Computed values

In$_{4}$Rh$_{6}$NbTi (Cmmm) by HISS → theoretical band gap 0.00 eV
SrMoS3 (Pm-3m), at 1.5 GPa by DFT-r2SCAN → theoretical band gap 0.00 eV
C5H9NO3S (P1) by r2SCAN+rVV10 → theoretical band gap 4.51 eV
A15 V$_{3}$Ge, ε_[110] = +0.5%, uniaxial by DFT-HSE06 → theoretical band gap 0.00 eV; vs lab value: unstrained V3Ge (Pm-3n): band gap = 0 eV (a metal, no gap)
TiVPt2Se8 (P2/m), on the lattice of ZrVPt2Se8 by DFT-HSE06 → theoretical band gap 0.00 eV
In$_{3}$P$_{2}$As (I4/mmm) by MN15-L → theoretical band gap 0.00 eV
Ruddlesden-Popper Zn$_{2}$K$_{3}$F$_{7}$ by GW (G0W0@HSE06) → theoretical band gap 8.92 eV
C$_{9}$H$_{5}$N (P$\bar{1}$), +1.5% (010) biaxial strain by Hartree-Fock (remark: doubtful: the k-mesh, or the interpolation on it, may be too coarse) → theoretical band gap 9.41 eV
Sn$_{2}$PbS$_{3}$ (P$\bar{3}$m1) by DFT-r2SCAN → theoretical band gap 0.00 eV
Ga2O3 (P63/mmc) by DFT-HSE06 → theoretical band gap 3.94 eV; vs lab value: Ga2O3 (C2/m): band gap = 4.8 eV (approximate)
Zn$_{4}$As (Pm$\bar{3}$m) by DFT (LDA) → theoretical band gap 0.00 eV
ordered Si$_{0.2}$Ge$_{0.8}$ (R$\bar{3}$m), +2% (11$\bar{2}$0) biaxial strain by DFT-HSE06 → theoretical band gap 0.67 eV; vs lab value: unstrained Si0.2Ge0.8 (diamond, random alloy, Fd-3m): band gap = 0.85 eV (300 K)
Na4LiI5 (R-3m) by GW (G0W0@r2SCAN) → theoretical band gap 5.98 eV
Ru$_{6}$Pd (R$\bar{3}$m) by r2SCAN+rVV10 → theoretical band gap 0.00 eV
ZnKAs (P6$_{3}$/mmc) by DFT-HSE06 → theoretical band gap 1.09 eV
baddeleyite (ZrO$_{2}$) by HSE06@PBE → theoretical band gap 5.56 eV; vs lab value: band gap = 5.5 eV
PbRhSc$_{3}$Y$_{3}$Si (P$\bar{6}$) by DFT (LDA) → theoretical band gap 0.00 eV
C$_{4}$H$_{4}$As$_{8}$ (P2$_{1}$/c) by HSE12 → theoretical band gap 0.98 eV
Sb$_{3}$AuO$_{6}$ (P2/m) by DFT-HSE06 → theoretical band gap 1.19 eV
Bi$_{2}$Si$_{2}$O$_{7}$ (C2/m), -0.5% (001) biaxial strain by mBJ → theoretical band gap 3.59 eV
Ti3VN4 (Cmmm), -2.25% biaxial strain in the (001) plane, other dimensions held by rSCAN → theoretical band gap 0.00 eV
BeCdPb2As4 (I-4) by MS1 → theoretical band gap 0.00 eV
InCoRe (I4mm) by DFT-HSE06 → theoretical band gap 0.00 eV
Zn$_{3}$Mg$_{3}$Se$_{5}$Te (P3m1) by DFT-PBEsol → theoretical band gap 0.85 eV